{"compound": "CeCuOSe", "space_group": "P4/nmm, #129", "method": "DFT (PBEsol)", "lowest optical phonon at the zone centre (negative if imaginary) [cm⁻¹]": 69.89}
{"compound": "CuNbO₃", "space_group": "C2/m, #12", "system": "+2% biaxial strain in (001), no Poisson relaxation", "method": "DFT (PBEsol)", "remark": "without LO-TO splitting", "highest zone-center phonon [cm⁻¹]": 880}
{"compound": "BaAg₂SnS₂Se₂", "space_group": "C2, #5", "system": "biaxially strained by -2% in the (001) plane", "method": "r2SCAN meta-GGA", "volume [Å³ per atom]": 26}
{"compound": "Si₄As₇N", "space_group": "R3, #146", "method": "SCAN", "theoretical band gap [eV]": 0.0}
{"compound": "InGa₂Al₂As₅", "space_group": "Imm2, #44", "system": "at the lattice parameters of InGa₂Al₂P₅", "method": "r2SCAN meta-GGA", "mean distance to the nearest neighbour [Å]": 2.389, "mean distance from the As site to its 4 nearest neighbours [Å]": 2.405}
{"compound": "PdCuO2", "space_group": "R-3m", "method": "DFT (PBEsol)", "elastic Debye temperature [K]": 376.1}
{"compound": "KSe", "space_group": "P6₃/mmc, #194", "method": "r2SCAN meta-GGA", "highest zone-centre vibration of the computed cell [cm⁻¹]": 255.4}
{"compound": "Ti2RuPdGa2", "space_group": "P-6m2", "system": "at 12 GPa", "method": "DFT-LDA", "density of states within about 0.2 eV of the Fermi level [states/eV per atom]": 0.549}
{"compound": "AgInTe₂", "space_group": "I-42d, #122", "method": "PET-MAD-S 1.6 (machine-learned potential)", "formation energy [eV per atom]": -0.4, "experiment": "formation enthalpy -115.1 kJ/mol, or -0.2982 eV/atom (powder, 298 K, solid-state EMF at 420-489 K)"}
{"compound": "Zr₃SSeTe₄", "space_group": "P3m1, #156", "method": "DFT-LDA", "remark": "doubtful: it includes the strain energy of another functional's geometry", "formation energy [eV per atom]": -1.1}
{"compound": "PbO₂", "space_group": "C2/m, #12", "method": "HSE06 hybrid DFT", "theoretical band gap [eV]": 0.9, "experiment": "PbO2 (β, P42/mnm): optical gap 1.7 eV"}
{"compound": "InBiSb₂Se₂Te₄", "space_group": "Pm, #6", "method": "rVV10", "remark": "without LO-TO splitting", "highest zone-center phonon [cm⁻¹]": 160}
{"compound": "SrAgZnSi₂", "space_group": "I-4m2, #119", "method": "DFT (PBEsol)", "formation energy [eV per atom]": -0.4}
{"compound": "BaGa₂Sn₃", "space_group": "P6/mmm, #191", "method": "SevenNet-0 (machine-learned potential)", "remark": "without LO-TO splitting", "highest zone-center phonon [cm⁻¹]": 116}
{"compound": "MgGaAlSeS₂Te", "space_group": "P1, #1", "method": "r2SCAN meta-GGA", "longest distance from S to its first shell of neighbours [Å]": 2.487}
{"compound": "SrCaLa2Pt8", "space_group": "C2/m", "method": "r2SCAN meta-GGA", "volume [Å³ per atom]": 23}